As measured, VB (Cmcm) has a formation enthalpy of -138.49 kJ/mol, or -0.71768 eV/atom (298 K).
Task: estimate the RPA@r²SCAN result for CrB-type VB (Cmcm).
Answer: E_form -0.8 eV/atom

Q: What does evGW@r²SCAN give for TlInSeCl6 (I-4)?
A: The computed band gap Eg is 4.2 eV.

Task: estimate the r²SCAN+SOC result for TaAu (P4/nmm) (remark: doubtful).
Answer: average DOS within approximately ±0.2 eV of the Fermi level 0.720 states/eV per atom

Task: estimate the PBEsol result for Mg2SnSiP4 (I-4).
Answer: lowest zone-center optical phonon frequency (negative if imaginary) 96.27 1/cm, one-third of the trace of the high-frequency dielectric tensor 9.204 and zero-frequency electronic refractive index (directional average) 3.034

Q: What does TM give for FeSi (P6/mmm) (remark: doubtful)?
A: The spin polarization near the Fermi level is -53.44 %.

Q: What does SevenNet-l3i5 (machine-learned potential) give for Ti4MoRu3 (P4/mmm)?
A: The elastic stiffness c44 is 48.37 GPa, the Poisson's ratio (Hill) is 0.379, the polycrystalline P-wave velocity is 6.075 km s⁻¹, the transverse elastic wave velocity in the polycrystal is 2.679 km s⁻¹ and the Debye temperature from elastic constants is 365.4 K.

Q: What does r2SCAN give for Ba2TaNbO7 (Cm)?
A: The one-third of the trace of the high-frequency dielectric tensor is 3.044 and the zero-frequency electronic refractive index (directional average) is 1.745.

Task: estimate the GW (G0W0 from r²SCAN) result for Zn2Si2PAs3 (C2) (+3% biaxial strain in the (001) plane, other dimensions held).
Answer: computed Eg^dir 1.798 eV

Task: estimate the PBEsol result for Ti6In2C (P4/mmm).
Answer: computed band gap Eg 0.0 eV

Q: What does PBEsol give for Sc2GaN3 (P21/m) (remark: without LO-TO splitting)?
A: The top zone-centre optical mode is 660 1/cm.

Task: estimate the r2SCAN result for PdPt3 (I4/mmm).
Answer: computed band gap Eg 0.0 eV

Q: What does rVV10 give for VSnS3Se (P3m1) (on the lattice of VPtS3Se)?
A: The average DOS within approximately ±0.2 eV of the Fermi level is 0.304 states/eV per atom, the spin polarization near the Fermi level is 81.48 % and the maximum site-projected spin moment is 1.111 μ_B.

Task: estimate the PET-MAD-S 1.6 (machine-learned potential) result for CaLaCuGa (F-43m).
Answer: G_VRH 23.31 GPa, polycrystalline Young's modulus (Hill) 59.95 GPa, elastic stiffness c11 69.06 GPa, elastic stiffness c12 35.42 GPa, elastic stiffness c44 29.01 GPa and Poisson's ratio (Hill) 0.286

Task: estimate the HSE06 result for Zr2NbC (P-6m2).
Answer: computed band gap Eg 0.0 eV

Q: What does PBEsol give for AlBN2 (R3m) (+2% biaxial strain in the (0001) plane)?
A: The V/N is 8 Å³ per atom.

Q: What does PBEsol give for TaRuFeZn (F-43m)?
A: The E_form is -0.2 eV/atom.

Measurements on unstrained BaSi2 (Pnma) find a band gap of 1.24 eV (diffuse reflectance).
Task: estimate the LDA result for trigonal BaSi2 (P-3m1) (-1.6% uniaxial strain along [11-20]).
Answer: computed band gap Eg 0.0 eV

Q: What does rMS-RPBEl give for Ba3Al2MoO9 (P-3m1)?
A: The V/N is 13 Å³ per atom.

Task: estimate the PBEsol result for Sc2In2C (R-3m) (remark: doubtful: the cell is unstable against strain in DFT).
Answer: elastic stiffness c11 146.3 GPa, elastic stiffness c12 56.80 GPa, elastic stiffness c13 30.06 GPa, elastic stiffness c33 186.4 GPa and elastic stiffness c44 -28.66 GPa

Q: What does HISS give for CaMnCr4Se8 (F-43m) (+1% uniaxial strain along [111], other dimensions held)?
A: The computed band gap Eg is 1.6 eV.

Q: What does WC give for ordered Ba0.5Sr0.5Te (P4/mmm) (+2% uniaxial strain along [001])?
A: The computed band gap Eg is 1.6 eV.

Task: estimate the MACE-MPA-0+D3(BJ) (machine-learned potential) result for Cu4SeO (P-43m) (remark: doubtful: the cell and its end members may not have kept one structure).
Answer: Cu2O–Cu2Se mixing energy (Pn-3m endmembers as reference) 17.02 meV per atom

Task: estimate the HSE12 result for CsRbTeF4Br2 (I-4m2).
Answer: Rb2TeF4Br2–Cs2TeF4Br2 mixing energy (I4/mmm endmembers as reference) 2.565 meV per atom

Q: What does r2SCAN give for Ti4NiPt3Ge4 (P-43m)?
A: The polycrystalline P-wave velocity is 5.323 km s⁻¹, the transverse elastic wave velocity in the polycrystal is 2.804 km s⁻¹ and the Debye temperature from elastic constants is 363.8 K.